Calculated properties

compound & space group & case & theory & remark & result & measured \\
\hline
Pd3Cu3Sb2 & R-3m & at 4 GPa & PET-OMAD-S (machine-learned potential) & - & volume 14.7 Å³/atom & - \\
SnCdO$_2$ & P4mm, #99 & - & PBE+D3(BJ) & without LO-TO splitting & top optical phonon 464 cm-1 & - \\
WHfSi$_2$O$_8$ & Pm, #6 & - & BLYP & doubtful & density of states within about 0.4 eV of the Fermi level 0.251 states/eV per atom & - \\
Ca$_2$ZrPbO$_6$ & P4/mmm, #123 & - & PBEsol & - & density 5.538 g/cm³; mean distance to the nearest neighbour 2.227 Å; lattice constant a 4.152 Å; lattice constant c 8.253 Å; mean distance from the Zr site to its 6 nearest neighbours 2.059 Å & - \\
MgZn$_2$O$_3$ & Cmc2$_1$, #36 & under biaxial strain of -1.5% in the (001) plane & PBE & - & longest distance from Mg to its first shell of neighbours 1.988 Å; strain normal to the (001) plane 1.412 % & - \\
half-Heusler titanium nickel tin & F$\bar{4}$3m, #216 & - & SevenNet-0+D3(BJ) (machine-learned potential) & - & volume 16.9 Å³/atom & volume 17.47 Å³/atom (diffraction) \\
Pd2InAl3 & Fmm2 & on the lattice of Cu2InAl3 & PBEsol & - & density of states within about 0.2 eV of the Fermi level 0.339 states/eV per atom & - \\
YRuBi & F-43m & - & SCAN & - & volume 24.0 Å³/atom & - \\
Heusler TiAlRu2 & Fm-3m & - & r2SCAN & - & volume 13.9 Å³/atom & - \\
La$_2$PtSnO$_6$ & R$\bar{3}$, #148 & - & SevenNet-0 (machine-learned potential) & without LO-TO splitting & top optical phonon 493 cm-1 & - \\
PbCdSnH2 & P3m1 & - & PBEsol & - & energy of formation 0.26 eV/atom & - \\
SnHfSiO$_6$ & P2, #3 & -1.5% uniaxial deformation along [010] & PET-OMAD-S (machine-learned potential) & - & volume 19.9 Å³/atom & - \\